## MgTiPt₂ (0 0 1) (space group P4/mmm)
RPA, on RPBE's structures results
RPA adsorption energy of OH: -1.55 eV
ΔE_O* (RPA): -1.65 eV
RPA adsorption energy of O relative to that of OH: -0.10 eV

## K₂CdO₂ (1 0 0) (space group Pbcn)
HSE06, as a correction to r²SCAN+rVV10 results
E_vac − E_VBM (HSE06): 3.73 eV
HSE06 electron affinity: 0.95 eV

## Zr₄TiSiSb₂ (space group I4/mcm)
r2SCAN meta-GGA results
density ρ: 7.03 g/cm3
decomposition energy (negative if stable): -25 meV atom⁻¹
cohesion energy: 5.52 eV atom⁻¹
density of states at the Fermi level: 0.68 per eV per atom

## Sc₅Te₄ (space group I4/m)
DFT (PBEsol) results
net spin moment: 0.0 Bohr magnetons per atom

## B2 RhGa (1 0 0) (space group Pm-3m)
r2SCAN meta-GGA results
surface formation energy: 1.5 J/m²

## ScGeSe₃ (space group R-3)
r²SCAN+rVV10 results
E_f: -1.1 eV atom⁻¹

## MgZrN₂ (space group I4₁/amd), gap: HSE06, wavelength: 589, thickness: 500
HSE06 (with r²SCAN's spin-orbit coupling added) results
theoretical electronic band gap E_g with SOC included: 1.55 eV
theoretical difference between the minimum direct and fundamental band gaps including spin–orbit coupling: 0.00 eV

## Bi2WO6 (space group Aea2)
HSE06 hybrid DFT results
theoretical energy gap: 3.1 eV

## VO₂(B) (space group C2/m)
r²SCANh results
remark: the magnetic order is undecided
maximum on-site magnetic moment: 0.86 μB
volume magnetization μ_0M: 0.35 T

## DyPt4As3 (space group P4/mmm)
r2SCAN meta-GGA results
E_f: -0.5 eV atom⁻¹

## La₅Bi₃ (space group P6₃/mcm)
r²SCAN+rVV10 results
volume: 34 Å³ per atom

## Dy₃Sc₂Se₇ (space group C2/m)
r2SCAN meta-GGA results
elongation ratio of the Wulff shape: 1.02
equilibrium morphology flatness: 1.154
fraction of the Wulff shape covered by the predominant {hkl} family: 44 %
area-averaged γ of the equilibrium crystal shape (ECS): 0.57 J/m²
formation energy ΔE_f for a 5 nm crystallite: -1.969 eV atom⁻¹
sphericity of the Wulff shape: 0.89

## LiZn2AlSe4 (space group I-42m)
DD-r²SCANH with spin-orbit coupling results
theoretical energy gap: 3.6 eV

## BiSc₃S₆ (space group Pnma)
r²SCAN+rVV10, without spin-orbit coupling, at 300 K results
electron effective mass for density of states calculations: 3.05 m_e
m*_DOS,h: 1.24 m_e

## YMoO₃ (space group Pnma)
r²SCAN+U results
density ρ: 6.25 g/cm3
decomposition energy (negative if stable): -11 meV atom⁻¹

## YHf₂N₃ (space group P-3m1), single niobium impurity atom
r2SCAN meta-GGA results
dilute heat of solution of Nb: -0.13 eV
Nb dissolution enthalpy under solute-saturated conditions: 0.33 eV
Nb solute misfit volume ΔV: -1.5 Å^3

## Hg₂ZnSe₃ (space group Cc), point defect Fᵢ
r²SCAN+rVV10 results
binding energy E_b of one inserted F atom: 1.70 eV
volume change on inserting one F atom: 2.0 Å^3
change in total magnetic moment of the cell on adding one F atom: 0.00 μB

## Na4SeS (space group P4/mmm)
HSE06+D3 results
theoretical energy gap: 3.4 eV

## MnPt5As (space group P4/mmm)
r2SCAN meta-GGA results
net spin moment: 0.7 Bohr magnetons per atom
measured: saturation moment per atom = 0.5059 μB (tetragonal MgPt5As-type, powder, 1.8 K, field-dependent magnetisation)

## AsIO₅ (space group Cc)
DD-r²SCANH with spin-orbit coupling results
lowest direct band-to-band transition energy minus band gap in DD-r2SCANH: 0.05 eV

## SrWN₃ (space group P1)
G0W0 with spin-orbit coupling results
theoretical energy gap: 1.9 eV

## Hf₃TaAl₂C₂ (space group P3m1)
r2SCAN meta-GGA results
E_f: -0.7 eV atom⁻¹

## ThCr2Si2-type LaCo₂Si₂ (space group I4/mmm), elements: metals
r2SCAN meta-GGA results
minimum anti-site pair energy: 2.46 eV

## β-Ga2Se3 (space group Cc)
G0W0@r²SCAN (with r²SCAN's spin-orbit coupling added) results
smallest direct bandgap in single-shot GW (G₀W₀) with spin–orbit effects: 2.44 eV
theoretical minimum direct gap minus fundamental gap from G0W0 with spin-orbit coupling: 0.00 eV